First-principles data

tetragonal Hg4ZnS5 (I-4m2, no. 119) | PET-MAD-S 1.6 (machine-learned potential) | G_VRH: 16.92 GPa | Young's modulus (Voigt–Reuss–Hill average): 46.28 GPa | elastic tensor component C11: 83.51 GPa | elastic tensor component C12: 36.37 GPa | elastic tensor component C13: 52.48 GPa | elastic tensor component C33: 75.43 GPa
trigonal CdHgZn2S4 (P3m1, no. 156), P3m1 atomic arrangement with 30% mixed pairs | Stillinger-Weber (force field) | G_VRH: 32.37 GPa | Young's modulus (Voigt–Reuss–Hill average): 85.85 GPa | elastic tensor component C11: 133.7 GPa | elastic tensor component C12: 59.45 GPa | elastic tensor component C13: 55.90 GPa | elastic tensor component C33: 130.8 GPa
trigonal ZrWMo2N4 (P-3m1, no. 164) | PET-OMat-S (machine-learned potential) | G_VRH: 203.1 GPa | Young's modulus (Voigt–Reuss–Hill average): 498.8 GPa | elastic tensor component C11: 498.0 GPa | elastic tensor component C12: 174.3 GPa | elastic tensor component C13: 188.4 GPa | elastic tensor component C33: 680.6 GPa
rhombohedral In2GaAlSb4 (R3m, no. 160) | PET-OMat-S (machine-learned potential) | G_VRH: 20.96 GPa | Young's modulus (Voigt–Reuss–Hill average): 53.86 GPa | elastic tensor component C11: 74.10 GPa | elastic tensor component C12: 28.44 GPa | elastic tensor component C13: 22.90 GPa | elastic tensor component C33: 78.74 GPa
rhombohedral Ga7AlN2As6 (R3, no. 146) | GFN1-xTB (tight binding) | G_VRH: 33.43 GPa | Young's modulus (Voigt–Reuss–Hill average): 85.23 GPa | elastic tensor component C11: 113.0 GPa | elastic tensor component C12: 51.35 GPa | elastic tensor component C13: 34.42 GPa | elastic tensor component C33: 103.8 GPa
HfTa2C3 (P-3m1) | MACE-MPA-0 (machine-learned potential) | G_VRH: 227.4 GPa | Young's modulus (Voigt–Reuss–Hill average): 561.6 GPa | elastic tensor component C11: 640.7 GPa | elastic tensor component C12: 193.4 GPa | elastic tensor component C13: 217.8 GPa | elastic tensor component C33: 637.9 GPa
trigonal CsKI2 (P-3m1, no. 164) | MACE-MPA-0 (machine-learned potential) | G_VRH: 5.28 GPa | Young's modulus (Voigt–Reuss–Hill average): 13.39 GPa | elastic tensor component C11: 14.25 GPa | elastic tensor component C12: 6.03 GPa | elastic tensor component C13: 6.63 GPa | elastic tensor component C33: 21.50 GPa
tetragonal NaAgClI (P4/mmm, no. 123) | PET-MAD-S 1.6 (machine-learned potential) | G_VRH: 12.39 GPa | Young's modulus (Voigt–Reuss–Hill average): 32.74 GPa | elastic tensor component C11: 57.35 GPa | elastic tensor component C12: 30.83 GPa | elastic tensor component C13: 14.24 GPa | elastic tensor component C33: 46.98 GPa
trigonal Cs3Ta2NbO9 (P-3m1, no. 164) | SevenNet-l3i5 (machine-learned potential) | G_VRH: 108.7 GPa | Young's modulus (Voigt–Reuss–Hill average): 270.1 GPa | elastic tensor component C11: 315.1 GPa | elastic tensor component C12: 99.74 GPa | elastic tensor component C13: 108.6 GPa | elastic tensor component C33: 306.3 GPa
monoclinic SrScC4 (C2/m, no. 12) | PET-OMat-S (machine-learned potential) | G_VRH: 33.98 GPa | Young's modulus (Voigt–Reuss–Hill average): 89.26 GPa
InGa3TeSe3 (P3m1) | PET-OMat-S+D3(BJ) (machine-learned potential) | G_VRH: 15.10 GPa | Young's modulus (Voigt–Reuss–Hill average): 38.45 GPa | elastic tensor component C11: 69.26 GPa | elastic tensor component C12: 21.47 GPa | elastic tensor component C13: 12.88 GPa | elastic tensor component C33: 36.64 GPa
orthorhombic RhIr2NbO8 (Imm2, no. 44) | MACE-MPA-0 (machine-learned potential) | G_VRH: 60.88 GPa | Young's modulus (Voigt–Reuss–Hill average): 168.0 GPa | Poisson's ratio (Hill): 0.380 | polycrystalline longitudinal sound velocity: 6.047 km/s | transverse sound velocity vt of the polycrystalline aggregate: 2.663 km/s | elastic Debye temperature θD: 397.5 K
orthorhombic NaKH2S2 (Pccm, no. 49) | PET-OMat-S (machine-learned potential) (remark: doubtful: it relaxed to a cell whose proportions differ from the given one's by over 8%) | G_VRH: 5.47 GPa | Young's modulus (Voigt–Reuss–Hill average): 14.02 GPa | Poisson's ratio (Hill): 0.282 | polycrystalline longitudinal sound velocity: 3.626 km/s | transverse sound velocity vt of the polycrystalline aggregate: 1.997 km/s | elastic Debye temperature θD: 224.0 K
rock-salt BaO (Fm-3m, no. 225) | PET-OMat-S (machine-learned potential) | G_VRH: 37.26 GPa | Young's modulus (Voigt–Reuss–Hill average): 94.45 GPa | elastic tensor component C11: 120.2 GPa | elastic tensor component C12: 41.50 GPa | elastic tensor component C44: 35.94 GPa | Poisson's ratio (Hill): 0.268 [observed: shear modulus = 36.7 GPa, C11 = 121 GPa (rocksalt), C12 = 48.1 GPa (single crystal, 293 K, ultrasonic), C44 = 35.5 GPa (single crystal, 293 K, ultrasonic), Poisson's ratio = 0.282 (rock salt, 280 K, adiabatic, Hill average of single-crystal constants, ultrasonic pulse)]
PbCaH4 (Pmn21) | PET-OMat-S (machine-learned potential) | G_VRH: 19.91 GPa | Young's modulus (Voigt–Reuss–Hill average): 50.53 GPa | Poisson's ratio (Hill): 0.269 | polycrystalline longitudinal sound velocity: 3.446 km/s | transverse sound velocity vt of the polycrystalline aggregate: 1.938 km/s | elastic Debye temperature θD: 272.2 K
tetragonal InBP2 (P-4m2, no. 115) | DFT (LDA) | G_VRH: 58.54 GPa | Young's modulus (Voigt–Reuss–Hill average): 148.2 GPa | elastic tensor component C11: 184.7 GPa | elastic tensor component C12: 41.55 GPa | elastic tensor component C13: 74.46 GPa | elastic tensor component C33: 208.2 GPa
Cr3Si (Pm-3n) | PET-OMat-S (machine-learned potential) | G_VRH: 144.7 GPa | Young's modulus (Voigt–Reuss–Hill average): 360.5 GPa | elastic tensor component C11: 436.2 GPa | elastic tensor component C12: 136.9 GPa | elastic tensor component C44: 141.4 GPa | Poisson's ratio (Hill): 0.246 [observed: shear modulus = 137 GPa, Young's modulus = 351 GPa, C11 = 416 GPa, C12 = 98.7 GPa, C44 = 128.7 GPa (single crystal, ultrasonic wave speeds), Poisson's ratio = 0.286]
hexagonal Li2Pt (P6/mmm, no. 191), at the lattice parameters of Li2Zn | PET-OMat-S (machine-learned potential) | G_VRH: 19.05 GPa | Young's modulus (Voigt–Reuss–Hill average): 50.01 GPa | elastic tensor component C11: 61.39 GPa | elastic tensor component C12: 22.78 GPa | elastic tensor component C13: 17.46 GPa | elastic tensor component C33: 208.7 GPa
rhombohedral SrMgS2 (R-3m, no. 166) | MACE-MPA-0 (machine-learned potential) | G_VRH: 32.70 GPa | Young's modulus (Voigt–Reuss–Hill average): 82.46 GPa | elastic tensor component C11: 96.89 GPa | elastic tensor component C12: 41.06 GPa | elastic tensor component C13: 33.11 GPa | elastic tensor component C33: 109.0 GPa
orthorhombic FeCoPtNi (Pmmm, no. 47) | PET-OMat-S (machine-learned potential) | G_VRH: 96.33 GPa | Young's modulus (Voigt–Reuss–Hill average): 245.1 GPa
hexagonal ZrMoN2 (P-6m2, no. 187) | MACE-MPA-0 (machine-learned potential) | G_VRH: 55.10 GPa | Young's modulus (Voigt–Reuss–Hill average): 154.8 GPa | elastic tensor component C11: 340.3 GPa | elastic tensor component C12: 205.7 GPa | elastic tensor component C13: 235.6 GPa | elastic tensor component C33: 413.6 GPa
rhombohedral Al2PAs (R3m, no. 160) | PET-MAD-S 1.6 (machine-learned potential) | G_VRH: 43.36 GPa | Young's modulus (Voigt–Reuss–Hill average): 108.5 GPa | elastic tensor component C11: 138.9 GPa | elastic tensor component C12: 44.15 GPa | elastic tensor component C13: 35.13 GPa | elastic tensor component C33: 149.1 GPa
trigonal Hg4S3Te (P3m1, no. 156) | Stillinger-Weber (force field) | G_VRH: 19.12 GPa | Young's modulus (Voigt–Reuss–Hill average): 51.82 GPa | elastic tensor component C11: 83.46 GPa | elastic tensor component C12: 47.63 GPa | elastic tensor component C13: 45.03 GPa | elastic tensor component C33: 94.16 GPa
orthorhombic CSi7 (Pmm2, no. 25) | DFT-PBEsol | G_VRH: 67.45 GPa | Young's modulus (Voigt–Reuss–Hill average): 166.9 GPa | Poisson's ratio (Hill): 0.237 | HV (empirical estimate): 10.19 GPa | polycrystalline longitudinal sound velocity: 8.802 km/s | transverse sound velocity vt of the polycrystalline aggregate: 5.166 km/s